mBEEF predicts that Gd₂B₃C₂ (space group Cmmm, No. 65) has a density of states N(E) averaged over approximately EF ± 0.4 eV of 0.230 states/eV per atom, a spin polarization near the Fermi level of 5.30 % and a maximum local spin moment of 6.929 μ_B. Experimentally, SrTiO3 (Pm-3m) has a volume of 11.91 Å³/atom (diffraction). DFT-HSE06 predicts that cubic strontium titanate has a mean atomic volume of 11.8 Å3/atom. rev-vdW-DF2 predicts that a two-dimensional (2D) nanosheet of ZrSeHI (two layers, turned 180°, Se over H) (remark: doubtful) has an ionization potential (IP) of 3.25 eV. DFT-r2SCAN gives intermetallic CrFeIrPt (space group Pmm2, No. 25) (2 + 2 superlattice) (remark: not the ground state) a mean atomic volume of 14.1 Å3/atom. r2SCAN+D3(BJ) gives Ti2Mo2S5Se3 (space group Cm) an average distance from Mo to its 6 nearest neighbors of 2.461 Å. When YTaO4 (M' monoclinic, P2/c) is measured, the formation enthalpy is -2067 kJ/mol, or -3.571 eV/atom (powder, 298 K, oxide melt solution calorimetry with literature oxide enthalpies). WC predicts that tetragonal yttrium tantalate (space group I4₁/a, No. 88) (remark: doubtful: it includes the strain energy of another functional's geometry) has a formation energy per atom of -3.32 eV per atom. DFT-r2SCAN predicts that intermetallic HfZrFe₇ (space group C2/m, No. 12) (2 + 2 superlattice) has a density of states N(E) averaged over approximately EF ± 0.4 eV of 0.593 states/eV per atom, a spin polarization near the Fermi level of -21.97 % and a maximum local spin moment of 2.554 μ_B. DFT-r2SCAN gives V2IrRh (space group Cmmm) (1 + 1 superlattice) a ρ of 12.23 g/cm³, a mean nearest-neighbour (NN) spacing of 2.481 Å, a lattice constant a of 5.737 Å, a length of lattice vector b of 6.710 Å, a lattice constant c of 5.603 Å and an average distance from Ir to its 13 nearest neighbors of 2.724 Å.